DFT results

Formula, Space group, Case, experimental value, Method, Remark, Result
Tl4SnS4, #215, -, -, GGA-PBE, -, electron band mass 0.41 m_e
Sr3Fe2O5Br2, #139, +1.5% biaxial strain parallel to (001), "Sr3Fe2O5Br2 (I4/mmm): ordered moment 4.07 μB (for Fe, at 2 K, by neutron diffraction, on a powder)", DFT-LDA, not the ground state, "near-Fermi-level density of states (DOS, window half-width ≈ 0.4 eV) 0.349 states/eV per atom; near-EF spin polarization -23.00 %; highest spin magnetic moment among all atomic sites 2.956 μ_B"
L12 Pt3Zn, Pm-3m, -, -, CHGNet 0.3.0 (machine-learned potential), -, K0 209 GPa
Cs2Pt3S2Se2, Fmm2, +3% uniaxial strain along [100], -, HSE06@PBE, -, computed E_gap 2.4 eV
InAl3B4N8, #25, -, -, MACE-MPA-0 (machine-learned potential), doubtful: it includes the strain energy of another functional's geometry, heat of formation -0.4 eV per atom
WIr3O8, R-3, +1.2% biaxial strain in the (0001) plane, -, PET-OMAD-S (machine-learned potential), -, energy difference ΔE with respect to the unstrained lattice 2.912 meV per atom; avg. in-plane stress (+ = tension) 3.719 GPa
In3BP4, #215, -, -, PET-MAD-S 1.6 (machine-learned potential), -, volume 21 Å³/atom
Mo4Re2Fe7, #166, -, -, GGA-PBE, -, unit cell dimension a 4.735 angstrom; unit-cell parameter c 25.59 angstrom